L12 Mn3Ir by rVV10 -> volume 12.7 Å³/atom
pyrophanite (MnTiO3) (R-3) by BLYP -> lattice constant a 5.183 Å, lattice constant c 14.507 Å; vs experiment: a = 5.139, c = 14.286 Å (powder)
orthorhombic heptachromium tricarbide (Cr7C3) (Pnma, orthorhombic) by optB86b-vdW -> lattice constant a 4.475 Å, lattice constant b 6.881 Å, lattice constant c 12.006 Å; vs experiment: a = 4.526, b = 7.01, c = 12.142 Å (diffraction, on the paper's own axes)
LaNiC2 (Amm2) by LAK -> longitudinal speed of sound 6.01 km/s, transverse speed of sound 3.50 km/s, Debye temperature 471 K; vs experiment: Debye temperature 450 K (orthorhombic Amm2, ceramic, calorimetric, specific heat)
Tm2S3 (Ia-3), on the r2SCAN structure by HISS (remark: 4f levels left out) -> calculated least direct gap 3.65 eV
eitelite Na2Mg(CO3)2 by revPBE+D3 -> calculated band gap 4.61 eV
sulvanite Cu3VS4 by BLYP -> lattice constant a 5.576 Å; vs experiment: a = 5.38 Å (H2_4, diffraction)
cubic Laves phase CePt2 by PBE0 (remark: in its own antiferromagnetic order) -> net magnetic moment 0.00 μB/atom
GdB6 (Pm-3m) by r²SCAN -> elastic constant C33 489 GPa, elastic constant C44 55.4 GPa, elastic constant C66 55.4 GPa; vs experiment: C44 42 GPa (single crystal, 200 K, ultrasonic)
γ-silicon nitride (Fd-3m, cubic), at the r²SCAN equilibrium geometry by HISS -> calculated band gap 5.54 eV; vs experiment: band gap 4.85 eV (powder, soft X-ray emission and absorption)
A15 Nb3Ge (Pm-3n) by rev-vdW-DF2 -> net magnetic moment 0.00 μB/atom
Ba2GdInSe5 (Cmc21) by r²SCAN+D3 (remark: in its own antiferromagnetic order) -> net magnetic moment 0.00 μB/atom
Co2Al5 (P63/mmc) by GGA-PBEsol -> spin moment of Co 0.00 μB
perovskite KNiF3 (Pm-3m) by optB88-vdW -> bulk modulus 83 GPa; vs experiment: bulk modulus 85 GPa (from the measured elastic constants of Rousseau et al. 1974)
Ca2MgSi2O7 (P-421m) by B3LYP -> static dielectric constant 11.9; vs experiment: static permittivity 8 (along c, 295 K, capacitance)
NiAs-type PtPb by r²SCAN+D4 -> lattice constant a 4.305 Å, lattice constant c 5.505 Å; vs experiment: a = 4.26, c = 5.47 Å (B8_1)
post-perovskite CaPtO3 by revPBE -> lattice constant a 3.201 Å, lattice constant b 10.082 Å, lattice constant c 7.472 Å; vs experiment: a = 3.126, b = 9.92, c = 7.351 Å (on the paper's own axes)
scheelite-type PbWO4 (I41/a) by PBE+U (remark: of the electrons alone, at long wavelengths) -> refractive index 2.17, birefringence 0.0627; vs experiment: refractive index 2.2 (single crystal, at 510 nm), size of the birefringence 0.08 (stolzite, at 589 nm)
α-GeTe (R3m) by r²SCAN -> formation energy -0.03 eV/atom; vs experiment: formation enthalpy -7.8 kcal/mol, or -0.169 eV/atom (298 K)
hexagonal GdAgGe (gadolinium silver germanide) (P-62m, hexagonal) by rev-vdW-DF2 -> lattice constant a 7.182 Å, lattice constant c 4.227 Å; vs experiment: a = 7.154, c = 4.237 Å (single crystal, single-crystal X-ray diffraction)
tetragonal Sr-122 (SrFe2As2) (I4/mmm, tetragonal) by vdW-DF3-opt2 (remark: in its own antiferromagnetic order) -> net magnetic moment 0.00 μB/atom
ZrPd (Cmcm) by B3LYP -> lattice constant a 3.393 Å, lattice constant b 10.570 Å, lattice constant c 4.374 Å
zinc-blende GaP (F-43m) by GGA-PBEsol -> isotropic shear modulus 53.1 GPa, isotropic Young's modulus 132 GPa, isotropic Poisson's ratio 0.241, elastic constant C11 134 GPa, elastic constant C12 60.1 GPa, elastic constant C13 60.1 GPa; vs experiment: shear modulus 56.5 GPa, Young's modulus 139 GPa (polycrystal, 298 K), Poisson's ratio 0.31 (single crystal), C11 141.2 GPa (single crystal, 300 K), C12 63.98 GPa (single crystal, 300 K)
beta-GaS (P63/mmc) by vdW-DF-cx -> calculated band gap 1.57 eV; vs experiment: band gap 2.55 eV (derivative of transmittance and reflectance spectra)
Ru2MnGe (Fm-3m) by MACE-MPA-0 (a learned potential that was trained on PBE), at its own relaxed structure and not DFT's -> formation energy -0.27 eV/atom
B1 zirconium mononitride by vdW-DF3-opt2 -> elastic constant C33 568 GPa, elastic constant C44 118 GPa, elastic constant C66 118 GPa; vs experiment: C44 138 GPa (295 K, neutron scattering)
chalcopyrite copper gallium disulfide (I-42d, tetragonal) by optB86b-vdW -> formation energy -0.62 eV/atom
pyrochlore ytterbium titanate by r²SCANh -> calculated band gap 2.72 eV
rhombohedral NaYbS2 (sodium ytterbium sulfide) (R-3m, rhombohedral) by revTPSS -> spin moment of Yb 0.65 μB
kagome metal CsTi3Bi5 by revPBE -> net magnetic moment 0.00 μB/atom
orthorhombic CsYHgSe3 (cesium yttrium mercury selenide) (Cmcm, orthorhombic) by GGA-PBEsol -> lattice constant a 4.213 Å, lattice constant b 15.872 Å, lattice constant c 10.931 Å; vs experiment: a = 4.223, b = 15.839, c = 10.997 Å (153 K, diffraction, on the paper's own axes)
211 MAX phase chromium aluminum carbide by AM05 -> spin moment of Cr 0.00 μB, spin moment of C 0.00 μB